DFT results

Ni2LaGe2 (space group I4/mmm)
functional: vdW-DF-C09
density of states within about 0.4 eV of the Fermi level: 0.761 states/eV per atom

SnHfO4 (space group P21/c)
functional: DFT (r2SCAN)
mean distance from Hf to its 6 nearest neighbours: 2.080 Å

Al2AsP (space group Pmmn), (4+4) SL
functional: DFT (PBE)
density of states within about 0.4 eV of the Fermi level: 0.310 states/eV per atom

VTe2, ultrathin sheet, two stacked monolayers, same orientation, tellurium over hollow sites
functional: DFT (LDA)
work function: 5.25 eV

Pb2Sn2S2SeTe (space group Pm), (4+4) SL
functional: PET-OMat-S (machine-learned potential)
formation energy: -0.43 eV per atom

LaYCF (space group R-3m), 4 + 4 superlattice
functional: DFT (PBEsol)
formation energy: -1.54 eV per atom

Ti2SrBaO6 (space group P4/mmm), (1+1) SL
functional: GW (G₀W₀@PBE)
calculated band gap: 3.16 eV
expt.: Ti2SrBaO6 (alloy, Pm-3m): band gap 3.46 eV (film, optical absorption edge)

Sn4CuAu3 (space group P2/m)
functional: DFT (PBE)
density of states within about 0.4 eV of the Fermi level: 0.368 states/eV per atom

Mo2Ti2CN (space group Imm2)
functional: DFT (PBE)
density of states within about 0.4 eV of the Fermi level: 0.739 states/eV per atom

AgBaAs (space group P63/mmc)
functional: PET-MAD-S 1.6 (machine-learned potential)
bulk modulus: 50 GPa

Mg2Zn2S3Se (space group Cm), 2 + 2 superlattice
functional: DFT (r2SCAN)
hole mass (harmonic mean over directions): 0.532 m_e

NbTaCN (space group Pm)
functional: revPBE
density of states within about 0.4 eV of the Fermi level: 0.509 states/eV per atom

BiSbTe3, ultrathin sheet, 2L, θ = 0°, Te aligned over a deeper Te atom
functional: PBE+D3
remark: doubtful
electron affinity: 4.46 eV

HgZr3 (space group Pm-3n)
functional: DFT (PBEsol)
lattice constant a: 5.518 Å
density: 9.377 g/cm³
mean distance to the nearest neighbour: 2.840 Å
mean distance from Zr to its 14 nearest neighbours: 3.206 Å
expt.: a = 5.558 Å (cubic, X-ray diffraction)

LiRbSe2 (space group P63/mmc)
functional: PBE+D3(BJ)
hole mass (harmonic mean over directions): 0.901 m_e

Ge2SbBiSe5, ultrathin sheet
functional: DFT (LDA)
remark: doubtful
ionization potential: 5.61 eV

antiperovskite CdCNi3
functional: DFT (PBEsol)
remark: doubtful
density of states within about 0.4 eV of the Fermi level: 0.658 states/eV per atom

PtIr (space group P-3m1), (4+4) SL
functional: SCAN
density of states within about 0.4 eV of the Fermi level: 1.293 states/eV per atom

Sn2Cs2IBr4Cl (space group P4/mmm), (1+1) SL
functional: DFT (PBEsol)
remark: doubtful: the gap is so narrow that the bands may be inverted
hole mass (harmonic mean over directions): 0.031 m_e

Mo2W2NbTa (space group Amm2), (1+1) SL
functional: DFT (LDA)
calculated band gap: 0.00 eV

In2SeS, ultrathin sheet, parallel bilayer, S-on-Se stacking
functional: PBE+D3(BJ)
binding energy of the two layers: 0.187 J/m²

MoSe2, ultrathin sheet, parallel bilayer, Se-on-Mo stacking
functional: LDA (VWN)
calculated band gap: 1.06 eV

WSTe, ultrathin sheet, parallel bilayer, S-on-W stacking
functional: HSE06@PBE
calculated band gap: 0.65 eV

Zn2CdMgS4 (space group P3m1), (1+1) SL
functional: MACE-MPA-0 (machine-learned potential)
formation energy: -0.90 eV per atom